DFT results

Ni3Pb (P63/mmc, No. 194) by HSE06 (remark: without LO-TO splitting) -> highest zone-center phonon 239 cm⁻¹
CuPd2In3 (P-3m1) by HSE06 -> density of states within about 0.2 eV of the Fermi level 0.209 states/eV per atom
Ba2PdGa (R3m) by r²SCAN -> density 4.777 g/cm³, mean distance to the nearest neighbour 3.002 Å, lattice constant a 4.530 Å, lattice constant c 26.45 Å, mean distance from the Pd site to its 3 nearest neighbours 2.616 Å
RuSe2 (C2/m, No. 12), +2.4% shear strain between [001] and [010] by r2SCAN+D3(BJ) -> calculated band gap 0.26 eV; vs lab value: unstrained RuSe2 (Pa-3): band gap 0.9 eV
AuIr5 (P4/mmm, No. 123) by r2SCAN+rVV10 -> volume 14.6 Å³ per atom
CdGa4Sb4Te (R3m, No. 160) by optB88-vdW -> formation energy -0.19 eV per atom
In3SbSe2 (I4/mmm, No. 139), +1.6% uniaxial strain along [110] by PBEsol -> volume 25.7 Å³ per atom
ordered Mg0.5Hg0.5S (R-3m, No. 166) by PBEsol -> volume 23.9 Å³ per atom
CNTi3W (Amm2, No. 38) by PET-MAD-S 1.6 (machine-learned potential) (remark: without LO-TO splitting) -> highest zone-center phonon 721 cm⁻¹
LiO (P42/mnm, No. 136) by PBEsol -> calculated smallest direct gap 3.482 eV; vs lab value: LiO (P63/mmc): optical gap 3.0 eV (powder, 295 K, UV/Vis diffuse reflectance)
SSc2 (P4/nmm, No. 129) by SG4 -> formation energy -1.29 eV per atom
Zr3S4Te2 (P3m1), -3% biaxial strain in the (0001) plane by MVS -> density of states within about 0.2 eV of the Fermi level 0.236 states/eV per atom
CaY4 (I4/m, No. 87) by PET-OMAD-S (machine-learned potential) -> elastic constant C44 25.91 GPa, Poisson's ratio (Hill average) 0.259, longitudinal speed of sound in a polycrystal 3.712 km/s, transverse speed of sound in a polycrystal 2.118 km/s, elastic Debye temperature 220.3 K
AgS2Y (P-421m, No. 113), on the lattice of YAgSe2 by GW (G0W0@r2SCAN) -> calculated band gap 2.30 eV
stannite Ag2S4SnZn, +1% biaxial strain in the (001) plane by CAM-B3LYP (remark: without LO-TO splitting) -> highest zone-center phonon 345 cm⁻¹
HfIn9Zr2 (Fmmm, No. 69) by r²SCAN -> density of states within about 0.4 eV of the Fermi level 0.349 states/eV per atom, highest zone-centre vibration of the computed cell 194.9 cm⁻¹, energy of mixing from ZrIn3 and HfIn3 in the I4/mmm structure -0.289 meV/atom